Q: What does GGA-PBEsol give for Ag2ScF5 (silver scandium fluoride) in Immm, No. 71 (at 6 GPa)?
A: The volume per atom is 13.1 A^3/atom.

Task: estimate the GGA-PBEsol result for GeSiO4 in P2/c, No. 13.
Answer: modulus of rigidity (Hill average) 170.5 GPa, isotropic Young's modulus in the Voigt–Reuss–Hill (VRH) scheme 423.4 GPa, Hill-averaged Poisson ratio 0.242, aggregate compressional wave velocity V_P 9.634 km/s and polycrystalline transverse sound velocity 5.624 km/s

Q: What does optB86b-vdW give for In2Se (indium selenide) in P-3m1, No. 164 (-1.5% biaxial strain in the (11-20) plane)?
A: The average DOS within approximately ±0.2 eV of the Fermi level is 0.301 states/eV per atom, the mean magnitude of the group velocity on the Fermi surface is 8.230 10⁵ m/s, the E(ε) − E(0) is 2.603 meV per atom and the average of the two in-plane principal stresses (tension taken as positive) is -0.984 GPa.

Q: What does r²SCAN give for intermetallic PtAu2Zn in P4mm, No. 99?
A: The volume per atom is 15.9 A^3/atom.

Task: estimate the r²SCAN result for BeMg4Se3Te2 in Imm2, No. 44 (remark: doubtful).
Answer: hole effective mass m_h* harmonically averaged over directions 0.805 mₑ

Task: estimate the PET-OMAD-S (machine-learned potential) result for HgZnSn2Sb4 (mercury zinc tin antimonide) in I-4, No. 82.
Answer: E_form 0.02 eV atom⁻¹

Q: What does PET-OMat-S (machine-learned potential) give for intermetallic NbMo2In9 in Fmmm, No. 69?
A: The E_form is 0.23 eV atom⁻¹.

Q: What does r²SCAN give for intermetallic Li3Tl in Fm-3m, No. 225 (at 3 GPa)?
A: The unit-cell edge length a is 6.427 Å, the density is 5.635 g/cm3, the ⟨d_NN⟩ is 2.783 Å, the d_min(Tl–first shell) is 2.783 Å, the longest Tl–X distance (X = first-shell neighbor) is 2.783 Å and the ΔV/V_0 is -9.369 %.
When Li3Tl (Fe3Al type (D0_3), Fm-3m) at ambient pressure is measured, a = 6.671 Å.

Q: What does MACE-MPA-0 (machine-learned potential) give for AuGeTe4 in C2/m, No. 12 (+2.4% biaxial strain in the (010) plane)?
A: The E(ε) − E(0) is 4.330 meV per atom and the average of the two in-plane principal stresses (tension taken as positive) is 0.743 GPa.

Task: estimate the r²SCAN result for intermetallic PtRh3Cu2Al6 in I4mm, No. 107.
Answer: E_form -0.83 eV atom⁻¹

Q: What does GGA-PBEsol give for intermetallic SrCaAu2 in Amm2, No. 38?
A: The bulk resistivity at room temperature is 16.0 uOhm cm.

Q: What does GGA-PBEsol give for MgHg2S3 (magnesium mercury sulfide) in Cmc21, No. 36?
A: The polycrystalline transverse sound velocity is 1.649 km/s and the θ_D^el is 191.1 K.

Q: What does HSE give for CsYS2 in R3m?
A: The unit-cell edge length a is 4.074 Å, the lattice parameter c is 24.29 Å, the density is 4.081 g/cm3 and the ⟨d_NN⟩ is 2.941 Å.

Task: estimate the DFT-LDA result for PbSO in P21212, No. 18.
Answer: frequency of the lowest Γ-point optical mode (negative values denote imaginary frequencies) 17.45 cm⁻¹

Q: What does HSEsol+SOC give for Pb2CGe in P3m1, No. 156?
A: The volume per atom is 23.6 A^3/atom.

Q: What does HSE give for intermetallic Fe3PtPd2 in Cmmm, No. 65 (remark: doubtful: it relaxed to a cell whose proportions differ from the given one's by over 8%)?
A: The volume per atom is 14.4 A^3/atom.

Task: estimate the GGA-PBEsol result for Ge4SnSSe4 in R3m.
Answer: E_form -0.29 eV atom⁻¹

Q: What does PET-OMAD-S (machine-learned potential) give for MoAgPt in I4mm?
A: The volume per atom is 15.5 A^3/atom.

Task: estimate the WC result for TaNbGaB (tantalum niobium gallium boride) in Cm, No. 8.
Answer: average DOS within approximately ±0.4 eV of the Fermi level 0.352 states/eV per atom

Task: estimate the r²SCAN result for GaAl5N6 (gallium aluminum nitride) in P3m1, No. 156 (-2% uniaxial strain along [0001]).
Answer: avg. transverse strain ε_T 0.326 %

Task: estimate the r²SCAN result for Sc3GaO (scandium gallium oxide) in P63/mmc, No. 194.
Answer: bulk resistivity at room temperature 120.8 uOhm cm

Task: estimate the GGA-PBEsol result for SnSi3 (tin silicide) in Pmm2, No. 25.
Answer: volume per atom 23.1 A^3/atom

Q: What does r²SCAN give for BaCaS2 (barium calcium sulfide) in R-3m, No. 166 (+1.6% biaxial strain in the (0001) plane, other dimensions held)?
A: The E(ε) − E(0) is 5.001 meV per atom and the average of the two in-plane principal stresses (tension taken as positive) is 1.741 GPa.

Task: estimate the r²SCAN result for In2TaNbO8 in P2.
Answer: volume per atom 12.1 A^3/atom

Q: What does GGA-PBEsol give for Zr2SiGeO8 in I-4m2, No. 119 (-1% biaxial strain in the (110) plane)?
A: The frequency of the lowest Γ-point optical mode (negative values denote imaginary frequencies) is 105.1 cm⁻¹, the mean electronic dielectric constant ε_∞ is 4.334 and the orientationally averaged refractive index in the long-wavelength limit is 2.082.

Task: estimate the r²SCAN+D4 result for cubic BAs in F-43m, No. 216 (remark: without LO-TO splitting).
Answer: highest phonon wavenumber at q = 0 (without LO–TO splitting) 704 cm⁻¹
In the lab, BAs (F-43m) shows a highest zone-centre phonon of 698 cm⁻¹ (zinc blende, single crystal, 294 K, Raman spectroscopy).

Q: What does SevenNet-l3i5 (machine-learned potential) give for YLaAl2O6 in R-3?
A: The E_form is -3.13 eV atom⁻¹.

Q: What does vdW-DF give for Cs3La3Te2S4 in P1, No. 1?
A: The calculated band gap is 2.26 eV.

Task: estimate the SevenNet-l3i5 (machine-learned potential) result for intermetallic Mg8Cu2AlZn in P422, No. 89 (-1% uniaxial strain along [001]).
Answer: frequency of the lowest Γ-point optical mode (negative values denote imaginary frequencies) 90.16 cm⁻¹

Q: What does AM05 give for In2TaAsO8 in Cmmm?
A: The calculated band gap is 0.96 eV.

Q: What does GGA-PBEsol give for SnSi4C in Imm2, No. 44 (at 12 GPa)?
A: The average DOS within approximately ±0.2 eV of the Fermi level is 0.221 states/eV per atom.

Task: estimate the GW (G0W0 from HSE06) result for RbLiCd3O4 (rubidium lithium cadmium oxide) in Cm, No. 8 (+1% uniaxial strain along [010]).
Answer: calculated band gap 2.32 eV